When the (10-10) Mn8NbHf3 surface in #156 is calculated with RPBE, the energy of oxygen adsorption with the revised Perdew–Burke–Ernzerhof (RPBE) functional is -2.65 eV, the energy of carbon adsorption with the revised Perdew–Burke–Ernzerhof (RPBE) functional is 0.86 eV and the difference in energy of adsorption (C minus O) at the GGA-RPBE level is 3.52 eV.
When In2CuY in #63 is calculated with r2SCAN+rVV10, the D_calc is 7.53 g/cm³, the E_hull (compound itself excluded from the hull) is 29 meV per atom, the cohesive energy (E_coh) is 3.89 eV atom⁻¹ and the electronic DOS g(EF) is 0.38 per eV per atom.
We ran RPBE on the (103) SnIn2CdAs4 surface in #121 and found that its surface formation energy is 0.4 J/m^2.
We ran HSE06 with spin-orbit coupling where it matters, averaged at 300 K, over all directions on AlCdCuS3 in #20 (carriers: holes) and found that its average effective mass of holes with the HSE06 hybrid functional is 1.94 m0.
We ran r²SCAN on Rh5NiTa2 in #55 and found that its electrical resistivity of a square nanowire 8 nm wide at room temperature (r2SCAN) is 32.3 micro-ohm cm.
When AuZn23Cd8Te32 in #111 is calculated with r2SCAN+rVV10, the heat of formation is -0.5 eV atom⁻¹.
We ran HSE06 on Rb2KYF6 in P21/c and found that its total magnetic moment per atom is 0.0 Bohr magnetons per atom.
We ran r2SCAN+U on Zn2V3O8 in P63mc (remark: the magnetic order is undecided) and found that its maximum local moment m_max is 0.81 Bohr magnetons, its magnetization is 0.26 T and its lowest energy among non-FM spin configurations, referenced to FM is 1 meV per magnetic atom.
We ran r²SCAN on Pd2CeAs2 in #139 (remark: the magnetic order is undecided) and found that its total magnetic moment per atom is 0.2 Bohr magnetons per atom. When it is measured, the saturation moment per atom is 0.4 μB (tetragonal ThCr2Si2-type, single crystal, in a saturating field, 2 K, isothermal magnetisation).
We ran r2SCAN+D4 on MoTeSe in #164 and found that its rigidity modulus is 30 GPa and its E-modulus is 72 GPa.
We ran r2SCAN, against HSE06's band edges on interstitial Na (Na_i) in BeCN2 in #119 and found that its position of the defect's donor level below E_CBM is 1.98 eV, its acceptor charge transition level referenced to the VBM is 3.03 eV and its deepest defect transition level, from the nearer of the VBM and CBM is 1.98 eV.
We ran r²SCAN on α-BaHfP2O8 and found that its atomic volume is 15 A^3/atom.